| Crystal | Space group | System | Functional | Average volume per atom [A^3/atom] | experiment |
|---|---|---|---|---|---|
| Tl₃SbS₃ | R3m | - | r2SCAN+rVV10 | 27.6 | - |
| LiReO₃ | R3c | - | r2SCAN+rVV10 | 9.9 | - |
| YbCdSi | P6₃/mmc | - | r2SCAN | 21.8 | - |
| FeThS3 | Cmcm | - | r2SCAN+rVV10 | 19.7 | - |
| GdCo3NiB4 | Pmn21 | - | r2SCAN | 9.8 | - |
| ferrous molybdate (FeMoO₄) | I4₁md | - | r2SCAN | 10.8 | - |
| Th₄Ni₄Si₇ | Cmcm | - | r2SCAN | 17.8 | - |
| Zn3Se3·8H2O | P21 | - | r2SCAN | 11.3 | - |
| CsCuHfS₃ | Cmcm | - | r2SCAN | 23.8 | - |
| K₃₅PtF₃₉ | P4/m | NSP calculation | r2SCAN+rVV10 | 19.4 | - |
| Ba₂AsBr | R-3m | - | PBE | 39.5 | - |
| BaTi₂Se₄ | P-1 | - | r2SCAN | 26.6 | - |
| AuO(IO3) | P21/m | no spin | PBE | 17.0 | - |
| Ca₂CoAlO₅ | P1 | - | r2SCAN | 11.6 | - |
| LaMnNi₄ | Cccm | - | r2SCAN | 14.8 | - |
| lanthanum metaborate (LaB₃O₆) | C2 | - | HSE06 | 11.3 | LaB3O6 (C2/c): volume = 10.60 Å³/atom (diffraction) |